thortveitite-type indium pyrosilicate, -2.4% uniaxial strain along [010], other dimensions held / r²SCAN / lowest zone-center optical phonon frequency (negative if imaginary) 109.8 cm-1 / relative permittivity ε_r (electronic contribution, averaged over directions) 3.208 / orientationally averaged refractive index in the long-wavelength limit 1.791
Mg4SiGeO8 (I-4) / RS-DDH / calculated band gap E_g 7.35 eV
ditantalum carbide (Ta2C) (R-3m, rhombohedral) / GGA-PBEsol (remark: doubtful) / orientationally averaged unscreened plasma frequency 4.381 eV / Drude ħω_p (c-axis component) 4.577 eV / bulk resistivity × MFP, c direction 9.849 10⁻¹⁶ Ω m²
Ga6AlAs7 (I-4m2) / r²SCAN / lowest zone-center optical phonon frequency (negative if imaginary) 49.91 cm-1 / κ_l,avg (300 K) 30.99 W/mK / κ_lat ⊥ c at room temperature 35.84 W/mK / isotopically pure lattice thermal conductivity κ_pure at room temperature, averaged over x, y and z 31.57 W/mK
WOF3 (Cmcm, orthorhombic) / r2SCAN+rVV10 / density of states within about 0.2 eV of the Fermi energy 0.757 states/eV per atom
Zr2AgAl (P4/mmm, tetragonal) / r²SCAN / density of states within about 0.2 eV of the Fermi energy 0.832 states/eV per atom / ⟨v_F⟩ 3.685 10⁵ m/s / orientationally averaged unscreened plasma frequency 4.476 eV / bare in-plane plasma frequency ω_p,ab 4.970 eV / Drude ħω_p (c-axis component) 3.272 eV / (ρλ)_avg over directions 11.02 10⁻¹⁶ Ω m²
BiSbAs2 (R3m, rhombohedral), -1% uniaxial strain along [1-100] / optPBE-vdW / density of states within about 0.2 eV of the Fermi energy 0.166 states/eV per atom / energy relative to the unstrained structure 0.534 meV/atom / uniaxial stress σ (positive in tension) -0.578 GPa
AgLaTe2 (R-3m) / GGA-PBEsol / formation enthalpy -0.88 eV/atom
SrYAgS3 (Cmcm) / HLE17 / calculated lowest direct bandgap 2.589 eV
BiTeO (I4/mmm, tetragonal) / SevenNet-0 (machine-learned potential) (remark: doubtful: it relaxed to a cell whose proportions differ from the given one's by over 8%; without LO-TO splitting) / top zone-centre optical mode 342 cm-1
Y3AlN (Pm-3m, cubic), -1.6% biaxial strain in the (111) plane / r²SCAN / room-temperature resistivity 24.2 uOhm cm
hexagonal-diamond germanium / PET-OMAD-S (machine-learned potential) / G_VRH 41.76 GPa / modulus of elasticity (Hill average) 101.8 GPa / Poisson's ratio (Voigt–Reuss–Hill average) 0.219 / polycrystalline longitudinal sound velocity 4.681 km/s / polycrystalline transverse sound velocity 2.808 km/s / Debye temperature from elastic wave velocities 326.3 K; vs measured: Ge (3-layer polytype, Fd-3m): Debye temperature 360 K (calorimetric, fitted where Cm = half of 3R); Ge (Fd-3m): shear modulus 54.8 GPa, Young's modulus 128 GPa, longitudinal speed of sound 5.5 km/s (single crystal); Ge (cubic, Fd-3m): Poisson's ratio 0.278, transverse speed of sound 3.207 km/s (0 K)
Cs2Rb2BeAsP (R3m, rhombohedral) / HSE / formation enthalpy -0.42 eV/atom
PtIr2Cu (P4/mmm) / GGA-PBEsol / room-temperature resistivity 8.1 uOhm cm
Al3VO4Cl4 (Fmm2, orthorhombic), on the lattice of Sc3VO4Cl4 / LDA+U / magnetization M 0.17 μB/atom
MgCdZnTe3 (Imm2, orthorhombic) / AM05 / volume per atom 32.2 Å³ per atom
Heusler Co2MnGa, -2% biaxial strain in the (111) plane / HSE / calculated band gap E_g 0.00 eV; vs measured: unstrained Co2MnGa (L2_1 full Heusler, Fm-3m): band gap 0 eV (metallic, no gap)
Ag2HgGeS3Te (Cm, monoclinic), +3% biaxial strain in the (001) plane / evGW0@r2SCAN (remark: doubtful) / calculated lowest direct bandgap 0.616 eV
MgPbF6 (R-3) / HSE / calculated band gap E_g 5.59 eV
Sc3Ni2Cd (P4/mmm, tetragonal) / HSE (remark: without LO-TO splitting) / top zone-centre optical mode 273 cm-1
cubic perovskite RbVF3 / MS-PBEl / magnetization M 0.00 μB/atom
hexagonal Fe3Sn, +5.4% shear strain between [11-20] and [0001] / HSE / magnetization M 2.18 μB/atom; vs measured: Fe3Sn (P63/mmc): net moment 1.7 μB/atom (at 2 K, by SQUID magnetometry, on a single crystal)
In2GaAl2Sb5 (R3m, rhombohedral) / GGA-PBEsol / lowest zone-center optical phonon frequency (negative if imaginary) 27.04 cm-1 / κ_l,avg (300 K) 10.75 W/mK / κ_lat ⊥ c at room temperature 12.29 W/mK / isotopically pure lattice thermal conductivity κ_pure at room temperature, averaged over x, y and z 10.85 W/mK
IrOI2 (Immm) / r2SCAN+D3(BJ) / lowest zone-center optical phonon frequency (negative if imaginary) 57.59 cm-1